First-principles data

| Formula | Symmetry | System | lab value | Method | Remark | Result |
|---|---|---|---|---|---|---|
| Al2As5Ga2In2Sb | P1 | - | - | PBEsol | - | highest zone-centre vibration of the computed cell 351.6 cm⁻¹; energy of mixing from InGaAlAs3 and InGaAlSb3 in the Cc structure 6.204 meV/atom; hole mass (harmonic mean over directions) 0.082 m_e |
| CdIr2Nb | P4/mmm | - | - | SevenNet-0 (machine-learned potential) | - | elastic constant C44 31.73 GPa; Poisson's ratio (Hill average) 0.417; longitudinal speed of sound in a polycrystal 3.974 km/s; transverse speed of sound in a polycrystal 1.502 km/s; elastic Debye temperature 198.9 K |
| AlIn2N5Sc2 | R3m | - | - | vdW-DF-cx | - | energy of formation -1.19 eV/atom |
| LaMgNi2P2 | P-3m1 | under biaxial strain of -0.5% in the (11-20) plane | - | MACE-MPA-0 (machine-learned potential) | - | lowest optical phonon at the zone centre (negative if imaginary) 95.39 cm⁻¹ |
| GaNaO2 | R-3m | - | - | r2SCAN | - | energy of formation -1.74 eV/atom |
| CdHg2ZnTeS3 | Amm2 | +4.5% shear strain between [010] and [001] | - | B1WC | - | calculated band gap 0.85 eV |
| PbTi5 | Cmmm | - | - | PBEsol | - | density of states within about 0.2 eV of the Fermi level 1.266 states/eV per atom |
| PbS3Sr2 | P-3m1 | - | - | PBEsol | - | hole mass (harmonic mean over directions) 0.439 m_e; shear modulus (Hill average) 32.72 GPa; Young's modulus (Hill average) 82.00 GPa; elastic constant C11 95.37 GPa; elastic constant C12 28.76 GPa |
| BaS2Sn | P2_1/m | - | BaS2Sn (P21/c): volume = 28.57 Å³/atom (diffraction) | PBEsol | - | volume 28.2 Å³/atom |
| Mo2NiB2 | Immm | - | - | r2SCAN | - | density of states within about 0.2 eV of the Fermi level 0.355 states/eV per atom; Drude plasma energy (mean over directions) 3.371 eV; resistivity times mean free path, ρλ (mean over directions) 17.19 10⁻¹⁶ Ω m² |
| MgO4Y2 | Cmcm | - | - | vdW-DF-cx | - | calculated band gap 3.17 eV |
| AuIn2Ti | P4/mmm | [001] axis strained uniaxially by -2.4% | - | WC | - | density of states within about 0.2 eV of the Fermi level 0.536 states/eV per atom; mean Fermi velocity 4.276 10⁵ m/s |
| Pt5TeY | P4/mmm | - | - | vdW-DF3-opt2 | - | volume 18.5 Å³/atom |
| AgAl2KS4 | I-42m | - | - | HSE06 | - | energy of formation -1.04 eV/atom |
| ScSiZn2 | P4/mmm | - | - | HSE06 | - | density of states within about 0.2 eV of the Fermi level 0.212 states/eV per atom; mean Fermi velocity 10.36 10⁵ m/s |
| LaAlSi | P-6m2 | on the lattice of LaAlGe | unstrained LaAlSi (body-centered tetragonal, LaPtGe-type, I41md): highest zone-centre phonon = 422 cm⁻¹ (single crystal, 300 K, polarized Raman spectroscopy) | LDA | without LO-TO splitting | top optical phonon 405 cm-1 |
| Co5Mg | P-62m | fixed MgRh5 cell | - | r2SCAN | doubtful: a control may not isolate what it is meant to, or may not be quite as described | largest spin moment on one atom 2.046 μB |
| SnWO5 | Amm2 | - | - | HSE06 | without LO-TO splitting | top optical phonon 942 cm-1 |
| ilmenite-type LiNbO3 | R-3 | - | - | PBEsol+DMFT | - | largest lasting moment of a d shell in the paramagnet 0.049 μB; largest instantaneous moment of a d shell 1.366 μB |
| LaLi2ScTe4 | P2/m | fixed Li2LaYTe4 cell | - | HSE06 | - | calculated band gap 1.62 eV |
| IrSbTe | P2_13 | - | - | HSE06 | - | volume 21.9 Å³/atom |
| F6Tl2Zr | P-3m1 | under 7.5 GPa | - | PET-MAD-S 1.6 (machine-learned potential) | - | volume 14.8 Å³/atom |
| Al2B2GaN5 | Imm2 | - | - | PBEsol | - | lowest optical phonon at the zone centre (negative if imaginary) 180.2 cm⁻¹; mean electronic relative permittivity 5.154; long-wavelength refractive index (mean over directions) 2.270 |
| FeB-type SiTi | Pnma | shear strain of +2.25% between the [100] and [010] directions | - | r2SCAN | - | density of states within about 0.2 eV of the Fermi level 0.277 states/eV per atom; energy relative to the unstrained cell 3.589 meV/atom; shear stress 3.456 GPa |